Computed values

formula  space group  case  expt.  method  remark  result
MoSn₃S₄Te₄  Cm, #8  -  -  DFT (r2SCAN)  -  lattice constant a 13.38 Å; lattice constant b 8.099 Å; lattice constant c 7.841 Å
LiFeO₃ (100) surface  Pnna, #52  9.5 Å film  -  r2SCAN+rVV10  not the ground state; doubtful: it includes the strain energy of another functional's geometry  surface energy 1.4 J/m2
Sc₅O₂  C2/c, #15  -  -  hybrid DFT (HSE06)  -  density of states within about 0.4 eV of the Fermi level 0.671 states/eV per atom
AgAuCu4Ga2Te8  Imm2  -  -  HISS  -  calculated band gap 0.0 eV
K₃Cl₂I (11-20) surface  P-3m1, #164  4.6 Å film  -  DFT (PBEsol)  -  electron affinity 1.6 eV
RhPt₃  P4/mmm, #123  Cu_Pt (site 1 of 2), under +2.4% of biaxial strain in the (001) plane, 1 in 24  -  hybrid DFT (HSE06)  doubtful: it includes the strain energy of another functional's geometry  substitution energy -0.5 eV
NiPd₅Sn₈  P1, #1  -  -  hybrid DFT (HSE06)  doubtful: it includes the strain energy of another functional's geometry  energy of mixing from Ni3Sn4 and Pd3Sn4 in the C2/m structure 5.782 meV/atom
BaNiSn  P213  -  -  DFT (PBEsol)  -  lowest optical phonon at the zone centre (negative if imaginary) 46.43 cm⁻¹
Ru₄RhAl₅ (110) surface  P4/m, #83  9.4 Å film  -  r2SCAN+SOC  doubtful: it includes the strain energy of another functional's geometry  surface energy 2.8 J/m2
B₂PSb (11-20) surface  R3m, #160  3.5 Å film  -  hybrid DFT (HSE06)  -  calculated band gap 1.9 eV
HfZrCGe  P-6m2, #187  neutral Zr_Hf, 32-atom cell, from the pure elements  -  optB86b-vdW  doubtful: it includes the strain energy of another functional's geometry  formation energy 0.0 eV
Sn₂InSbTe₅  P2₁, #4  Hg_Sb, 1 in 4  -  hybrid DFT (HSE06)  -  calculated widest gap near the Fermi level 0.856 eV; calculated gap between filled and empty levels 0.000 eV
BaZnGa₂Al  I-4m2, #119  neutral Alᵢ, 25-atom cell  -  HSEsol  -  density of states within about 0.4 eV of the Fermi level 0.237 states/eV per atom
GaAlPAs  P3m1, #156  neutral Al_P, 36-atom cell  -  AK13  doubtful  net spin moment of the cell 2.026 μB
MgCd₅Te₆  P-4m2, #115  neutral Mg_Cd (site 1 of 3), 24-atom cell  -  BEEF-vdW  -  calculated widest gap near the Fermi level 0.889 eV; calculated gap between filled and empty levels 0.889 eV
wurtzite GaAs  P63mc  S substituting for As, 1 in 24  -  hybrid DFT (HSE06)  doubtful: it includes the strain energy of another functional's geometry  substitution energy 0.9 eV
ordered Ge₀.₅Si₀.₅C (100) surface  Ama2, #40  10.6 Å film  -  DFT (r2SCAN)  -  work function 5.0 eV
InSbTe₃  P2/m, #10  -  -  DFT-LDA  -  calculated band gap 0.0 eV
Ni₆PtGe₄  P3m1, #156  -  -  DFT (PBEsol)  -  density of states within about 0.4 eV of the Fermi level 0.588 states/eV per atom
Ca₂MnI₆  R-3, #148  -  -  HISS  -  calculated band gap 4.7 eV
alpha-manganous sulfide  -  -  volume = 17.82 Å³/atom (diffraction)  MS-PBEl  -  volume 18 Å³/atom
Ba₂CaSnTe₄  P2/m, #10  -  -  hybrid DFT (HSE06)  -  calculated band gap 2.1 eV
GeSiC  Cm, #8  neutral V_Si (next to 1 C), 36-atom cell, from the pure elements  -  DFT (r2SCAN)  -  formation energy 1.1 eV
La8RuIrPt2  P2/m  Ag substituting for Pt, 1 in 8  -  rev-vdW-DF2  -  density of states within about 0.4 eV of the Fermi level 0.990 states/eV per atom
Hf₂Ti₄In₂C (101) surface  I4/mmm, #139  9.8 Å film  -  vdW-DF3-opt2  -  work function 4.5 eV
CaLa₃In₁₂  P4/mmm, #123  neutral V_La (site 1 of 2), 32-atom cell  -  DFT (r2SCAN)  -  density of states within about 0.4 eV of the Fermi level 0.514 states/eV per atom
Ag₂Cu  P4/nmm, #129  -  -  hybrid DFT (HSE06)  -  calculated band gap 0.0 eV
Rb₂OsF₆  P-3m1, #164  neutral Cuᵢ, 27-atom cell  -  DFT (PBEsol)  -  density of states within about 0.4 eV of the Fermi level 0.416 states/eV per atom; spin polarisation near the Fermi level -84.30 %; net spin moment of the cell 5 μB; largest spin moment on one atom 1.141 μB
HgZnSeTe  P3m1  (11-20) surface, 6.4 Å film  -  DFT (r2SCAN)  -  surface energy 0.2 J/m2
Pd2CoNiSb8  P-1  -  -  MACE-MPA-0 (machine-learned potential)  -  transverse speed of sound in a polycrystal 2.017 km/s; elastic Debye temperature 240.4 K
TaSi₂C₃ (100) surface  I-4m2, #119  7.9 Å film  -  DFT (PBEsol)  -  work function 4.4 eV
IrCo₄Al₅  P4/mmm, #123  -  -  HSE12s  -  density of states within about 0.2 eV of the Fermi level 0.230 states/eV per atom